Computed values

- KNaIn2Po4 in No. 124: r2SCAN+rVV10 magnetic moment 0.00 μB/atom
- ScNb2Ga2 in No. 129: GGA-PBE magnetic moment 0.00 μB/atom
- K3AsO4 in I-42m: HSE magnetic moment 0.00 μB/atom
- PrPtBi in No. 216: r²SCAN (remark: 4f moments left out) magnetic moment 0.00 μB/atom
- Ti3NiGa2 in No. 187: r²SCAN magnetic moment 0.55 μB/atom
- K2AuAs in No. 63: HSE magnetic moment 0.00 μB/atom
- ZrTiF6 in No. 225: r2SCAN+rVV10 magnetic moment 0.00 μB/atom
- TiTc in No. 221: r²SCAN magnetic moment 0.00 μB/atom
- MnSnBr4 in P21212: r2SCAN+U+rVV10 magnetic moment 0.00 μB/atom
- InAl2P3 in No. 36: HSEsol magnetic moment 0.00 μB/atom
- Sc5Si3 in No. 140: GGA-PBE magnetic moment 0.08 μB/atom
- C14 FeBe2: r²SCAN magnetic moment 0.71 μB/atom [lab value: saturation moment per atom 0.6467 μB (5 K, magnetization)]